First-principles data

rhombohedral Ir3 La1 [R-3m] by BEEF-vdW => volume 19.0 Å³ per atom
cubic P12 Pr1 Ru4 [Im-3] by vdW-DF2 => volume 17.1 Å³ per atom
hexagonal Pb3 Y5 [P6$_3$/mcm] by optB86b-vdW => volume 28.8 Å³ per atom
NaB3O5 [P21/c] by SCAN => volume 10.9 Å³ per atom [measured: volume = 11.12 Å³/atom (diffraction)]
hexagonal dinickel phosphide by r²SCAN+D3 => volume 10.7 Å³ per atom [measured: volume = 11.17 Å³/atom (diffraction)]
orthorhombic Ba3 Se7 Th1 [Imm2] by r²SCAN-L => volume 31.9 Å³ per atom
γ-silver tungstate [Fd-3m] by MS2 => volume 14.5 Å³ per atom
n = 2 Ruddlesden–Popper Sr$_3$Ti$_2$O$_7$ by revPBE+D3 => volume 12.9 Å³ per atom [measured: volume = 12.92 Å³/atom (diffraction)]
rhombohedral silver orthoperiodate [R-3c] by vdW-DF2 => volume 15.4 Å³ per atom [measured: volume = 13.63 Å³/atom (diffraction)]
trigonal In3 Pd2 [P-3m1] by BLYP => volume 22.5 Å³ per atom
tetragonal Mn1 O4 Pb2 [P-42$_1$c] by HSE06+D3 => volume 14.6 Å³ per atom [measured: volume = 14.98 Å³/atom (diffraction)]
phenakite-type lithium molybdate by revPBE => volume 14.7 Å³ per atom [measured: volume = 13.49 Å³/atom (150 K, diffraction)]
CdCl2-type manganese(II) chloride by r²SCAN => volume 23.8 Å³ per atom
Ti$_2$GeC MAX phase by revPBE+D3 => volume 12.7 Å³ per atom
alpha-Sn [Fd-3m] by rVV10 => volume 37.4 Å³ per atom [measured: volume = 34.19 Å³/atom (diffraction)]
full-Heusler Rh$_2$MnGe by HSE => volume 13.8 Å³ per atom
matlockite-type strontium fluorochloride [P4/nmm] by PBE+D3 => volume 19.7 Å³ per atom [measured: volume = 19.74 Å³/atom (diffraction)]
inverse Heusler Fe$_2$CoGa by AM05 => volume 11.2 Å³ per atom [measured: Fe2CoGa (Fm-3m): volume = 11.99 Å³/atom (diffraction)]
La2MgTiO6 [P21/c] by LAK => volume 12.5 Å³ per atom [measured: volume = 12.10 Å³/atom (diffraction)]
orthorhombic Cs2 Sb1 [Pnma] by AM05 (remark: it relaxed far from the starting structure) => volume 49.0 Å³ per atom [measured: volume = 46.27 Å³/atom (diffraction)]
cubic silicon pyrophosphate [Pa-3] by RPBE => volume 11.8 Å³ per atom [measured: SiP2O7 (P21/c): volume = 11.01 Å³/atom (diffraction)]
fluorite-type barium fluoride by r²SCAN => volume 19.8 Å³ per atom [measured: volume = 19.86 Å³/atom (diffraction)]
orthorhombic Ba2 Hg1 S5 [Pnma] by BLYP => volume 30.8 Å³ per atom [measured: volume = 27.67 Å³/atom (293 K, diffraction)]
D023 hafnium trialuminide by r²SCAN+rVV10 => volume 16.8 Å³ per atom